Formula	Space group	System	Theory	Remark	Result	experiment
tetragonal Ta2WSn	P4/nmm	-	DFT (r2SCAN)	-	net magnetic moment μ 0.00 μB per atom	-
triclinic Rb32AcTi7O31F(10-1) slab	P1	-	DFT (r2SCAN)	-	surface energy γ 0.37 J/m2	-
CsScTe2	I4/mcm	(110) surface	DFT (r2SCAN)	-	IP 3.66 eV	-
Ta2Se	P4/nmm	-	r2SCAN+D4	-	E_exfol 25.4 meV/Å^2; exfoliation energy per unit area without the van der Waals term 9.2 meV/Å^2	-
Gd2S3-type Sc2O3	-	F incorporated on the O sublattice	a hydrogen-like model (on r2SCAN's band mass)	a hydrogen-like estimate	deepest defect energy level above the VBM or below the CBM, whichever is closer (DFT-HSE06) 0.01 eV; fluorine donor binding energy below the conduction band edge with the HSE06 hybrid functional 0.01 eV	-
cubic Sm2O3	Ia-3	-	DFT-PBEsol	-	shear elastic modulus 56 GPa; elastic modulus (E) 149 GPa	Young's modulus = 183 GPa (cubic); Sm2O3 (C2/m): shear modulus = 54.8 GPa (polycrystal, room-temperature moduli extrapolated linearly to zero porosity)
hexagonal Ti2CrC3	P6_3/mmc	-	DFT (r2SCAN)	-	volume 9.4 A^3/atom	-
LuZr2Pt3Sn2Bi	Imm2	-	DFT (r2SCAN)	-	ρ 11.43 g cm⁻³; atomization energy per atom 5.73 eV/atom	-
Cu2SiSe3	Imm2	-	hybrid DFT (HSE06)	-	calculated minimum vertical gap between the valence and conduction bands 0.60 eV; calculated E_g (with SOC) 0.51 eV	-
Ag20Ge10OS20	P-1	interstitial H	the study of a defect (r2SCAN, against HSE06's band edges)	-	defect formation energy E_f (E_F at midgap, most favorable chemical potentials) 1.25 eV	-
trigonal MgPdWO6	P312	-	DD-RSH-CAM with spin-orbit coupling	-	calculated E_g 3.91 eV	-
Sc10Zr5Ru10Ag9Al	I4	(001) surface, slab: large	the study of adsorption in BEEF-vdW (on RPBE's structures)	-	BEEF-vdW ensemble spread of the H* binding energy 0.13 eV; σ(E_ads) of CO from the BEEF-vdW ensemble 0.11 eV; Bayesian error estimate (BEEF-vdW) for the difference in hydrogen and CO adsorption energies 0.12 eV	-
cubic Mo3Zn2N	P4_132	slab: large	DFT (r2SCAN)	−2.38 eV and −1.79 eV on other faces	r2SCAN-calculated oxygen adsorption energy ΔE_O -2.51 eV	-
LiSmSi	P4/nmm	-	r2SCAN+rVV10	-	ρ 4.95 g cm⁻³; energy relative to competing phases 26 meV per atom; electronic density of states at the Fermi level N(E_F) 0.22 per eV per atom	-
alpha-MnAs(10-10) slab	P6_3/mmc	-	DFT (r2SCAN)	-	surface energy γ 0.88 J/m2	-
triclinic NiHf11O24	P-1	-	r2SCAN+U	-	K_0 223 GPa	-
Tl5Ir3O14	R-3m	-	DFT (r2SCAN)	-	net magnetic moment μ 0.00 μB per atom	-
rhombohedral RbHf2Zr2N5	R3m	-	DFT (r2SCAN)	-	K_0 173 GPa	-
orthorhombic ZnPtV2O8	Pnnm	-	r2SCAN+U	-	shear elastic modulus 50 GPa; elastic modulus (E) 126 GPa	-
Ba4CuNiTi2O12	Cm	compare: mixture	RPBE	-	RPBE equilibrium volume 14.19 A^3/atom; formation energy computed using the RPBE functional -2.117 eV/atom; maximum local magnetic moment (RPBE) 0.41 Bohr magnetons	-
trigonal IrPt3Sb4(10-10) slab	P-3m1	-	DFT (r2SCAN)	-	work function φ 4.65 eV	-
monoclinic Sc5Rh2(312) slab	C2/c	-	DFT (r2SCAN)	-	surface energy γ 1.36 J/m2	-
trigonal TlVTeO6	P-31c	-	DFT (r2SCAN)	-	net magnetic moment μ 0.00 μB per atom	-
triclinic SrHf15O31	P1	-	hybrid DFT (HSE06)	-	calculated E_g 4.80 eV	-
cubic VPt3	Pm-3m	-	DFT (r2SCAN)	-	volume 14.8 A^3/atom	volume = 14.59 Å³/atom (diffraction)
cubic Co3Ge	Pm-3m	-	DFT (r2SCAN)	-	volume 11.6 A^3/atom	-
trigonal Pt7Ag5B2	P31m	-	DFT (r2SCAN)	-	shear elastic modulus 51 GPa; elastic modulus (E) 141 GPa	-
orthorhombic NaBaMg2Cl7	Imma	-	hybrid DFT (HSE06)	-	calculated minimum vertical gap between the valence and conduction bands 6.38 eV; calculated E_g (with SOC) 6.23 eV	-
rhombohedral Ag6BiO8(CO3)	R3m	-	r2SCAN+rVV10	-	formation energy per atom -0.53 eV/atom	-
trigonal Co31Pt9Cu6Ge2	P3m1	-	DFT (r2SCAN)	the magnetic order is undecided	net magnetic moment μ 1.28 μB per atom	-
orthorhombic ZnBeGeSiN4	Pmc2_1	-	HSE06 with spin-orbit coupling where it matters	-	CBM effective mass 0.35 m0	-
CdNiHf2O7	Cmcm	-	DFT (r2SCAN)	-	calculated E_g 0.95 eV	-